DFT results

- scheelite-type YVO4: HSEsol calculated energy band gap 4.28 eV [experimental value: YVO4 (I41/amd): optical gap 3.7 eV (powder, 295 K, inflection point of the photoluminescence excitation edge)]
- La2Ru3Fe (No. 166): r2SCAN meta-GGA electronic density of states near the Fermi level (within about 0.2 eV) 0.936 states/eV per atom, near-E_F spin polarization -20.99 %, maximum local spin moment 2.908 Bohr magnetons
- ScInAl2N4 (No. 115), external pressure of 5 GPa: DFT (PBEsol) calculated smallest direct gap 2.159 eV
- LiCa2PSe (P4/mmm), -4.5% biaxial strain in the (001) plane, other dimensions held: evGW0@r2SCAN calculated smallest direct gap 2.853 eV
- MgZn2O3 (No. 139), external pressure of 4.5 GPa: DD-RSH-CAM calculated energy band gap 4.95 eV [experimental value: MgZn2O3 (alloy, P63mc): band gap 3.99 eV (film, optical transmission)]
- SrCa4CdS6 (No. 12): DFT (PBEsol) static dielectric constant κ 15.6
- TiRuAl2 (F-43m), +2.4% biaxial strain in the (001) plane: DFT (PBEsol) (remark: doubtful) average high-frequency dielectric constant 30.78, directionally averaged long-wavelength refractive index 5.548
- VAsP (No. 12): r2SCAN0 mean atomic volume 14.4 Å³ per atom
- HfZr2Co3Zn3In3 (No. 44), +0.5% equibiaxial strain in (001): PET-MAD-S 1.6 (machine-learned potential) total energy per atom referenced to zero strain 0.362 meV per atom, ⟨σ_∥⟩ (tension positive) 0.726 GPa
- MgGaAlSeS2Te (No. 1), +1.6% equibiaxial strain in (001): HSE06 hybrid DFT calculated smallest direct gap 2.986 eV, total energy per atom referenced to zero strain 1.799 meV per atom, ⟨σ_∥⟩ (tension positive) 0.691 GPa
- Cd2OSe (Pnma), on the lattice of Cd2OS: HSE06 hybrid DFT calculated energy band gap 0.44 eV
- fcc Pd: r2SCAN meta-GGA electronic density of states near the Fermi level (within about 0.2 eV) 2.162 states/eV per atom, mean carrier speed at the Fermi energy 2.928 10⁵ m/s, G_VRH 41.34 GPa, isotropic Young's modulus in the Voigt–Reuss–Hill (VRH) scheme 115.5 GPa, elastic constant C11 215.3 GPa, elastic constant C12 171.1 GPa [experimental value: shear modulus 43 GPa (polycrystal), Young's modulus 117 GPa (99.5% purity), C11 221 GPa (fcc, single crystal), C12 173.5 GPa (single crystal)]